Simulation summary

We ran DFT-PBEsol on Zn replacing Ga in AgCd₂GaTe₄ (space group I4̄2m, tetragonal) (1 in every 4 substituted) and found that its calculated widest gap near the Fermi level is 0.512 eV and its calculated gap between filled and empty levels is 0.000 eV.

When a neutral P vacancy (site 2 of 2) in Al₅P₂Sb₃ (space group R3m, rhombohedral) (supercell size: 70 atoms) is calculated with r²SCAN+D3(BJ)-ATM, the calculated widest gap near the Fermi level is 0.585 eV and the calculated gap between filled and empty levels is 0.000 eV.

We ran r²SCAN+rVV10 on a neutral Te vacancy (site 4 of 5) in MgHg₃ZnTe₅ (space group Cm, monoclinic) (supercell size: 30 atoms) and found that its calculated widest gap near the Fermi level is 0.371 eV and its calculated gap between filled and empty levels is 0.371 eV.

We ran HSE06+D3(BJ) on Ga replacing Ni in O1-nickel(IV) oxide (space group P3̄m1, trigonal) (1 in every 9 substituted) and found that its calculated widest gap near the Fermi level is 1.834 eV, its calculated gap between filled and empty levels is 0.000 eV, its net spin moment of the cell is 1 μB and its largest spin moment on one atom is 0.180 μB.

When GdBiO₄ (space group C2/c, monoclinic) is calculated with DD-r²SCANH, the calculated widest gap near the Fermi level is 3.070 eV, the calculated gap between filled and empty levels is 2.163 eV and the largest spin moment on one atom is 6.945 μB.

We ran DFT-HSE06 on HfTi₃O₈ (space group Immm, orthorhombic) and found that its calculated widest gap near the Fermi level is 3.522 eV and its calculated gap between filled and empty levels is 3.522 eV.

We ran DFT-HSE06 on a neutral O vacancy in SrBi₂O₆ (space group P6₃/mcm, hexagonal) (supercell size: 36 atoms) and found that its calculated widest gap near the Fermi level is 1.126 eV and its calculated gap between filled and empty levels is 1.126 eV. In experiments on undoped SrBi2O6 (P-31m), the optical gap is 2.0 eV (diffuse reflectance).

When I replacing S (site 1 of 2) in Cu₂In₂S₃Te (space group C2, monoclinic) (x_I = 8.33%) is calculated with AK13, the calculated widest gap near the Fermi level is 0.529 eV and the calculated gap between filled and empty levels is 0.000 eV.

We ran DFT-HSE06 on Se substituting for O (site 3 of 6) in ZnIn2VO6 (space group P1) (1 in 18) and found that its calculated widest gap near the Fermi level is 2.489 eV, its calculated gap between filled and empty levels is 2.489 eV, its net spin moment of the cell is 3 μB and its largest spin moment on one atom is 0.819 μB.

When TaO₂F (tantalum dioxide fluoride) (space group Ima2, orthorhombic) is calculated with DFT-HSE06, the calculated widest gap near the Fermi level is 3.974 eV and the calculated gap between filled and empty levels is 3.974 eV. In the lab, TaO2F (Pm-3m) shows an optical gap of 4.1 eV (powder, diffuse reflectance).

When Br replacing Se in RbLaSe₂ (space group R3̄m, rhombohedral) (x_Br = 3.12%) is calculated with DFT-PBEsol, the calculated widest gap near the Fermi level is 2.152 eV and the calculated gap between filled and empty levels is 0.000 eV.

When Nb substituting for Sn in ZnSnSb2 (space group I-42d) (1 in 8) is calculated with DFT-HSE06, the calculated widest gap near the Fermi level is 0.368 eV, the calculated gap between filled and empty levels is 0.368 eV, the net spin moment of the cell is 1 μB and the largest spin moment on one atom is 0.831 μB. Measurements on undoped ZnSnSb2 (I-42d) find a band gap of 0.4 eV.

When Sc2ZnO4 (space group R3m) is calculated with DFT-HSE06, the calculated widest gap near the Fermi level is 5.249 eV and the calculated gap between filled and empty levels is 5.249 eV.

When a neutral I vacancy in a sheet of CuI (cuprous iodide) (supercell size: 36 atoms) is calculated with HISS, the calculated widest gap near the Fermi level is 1.614 eV, the calculated gap between filled and empty levels is 0.931 eV, the net spin moment of the cell is 1 μB and the largest spin moment on one atom is 0.161 μB.

We ran r²SCAN0 on Ag substituting for Cu in HCuOF (space group P21/c) (1 in 8) and found that its calculated widest gap near the Fermi level is 3.764 eV, its calculated gap between filled and empty levels is 3.764 eV, its net spin moment of the cell is 0.000 μB and its largest spin moment on one atom is 0.815 μB.

We ran N12 on a nanosheet of MoO₂Cl₂ (molybdenum dioxydichloride) and found that its calculated widest gap near the Fermi level is 2.519 eV and its calculated gap between filled and empty levels is 2.519 eV.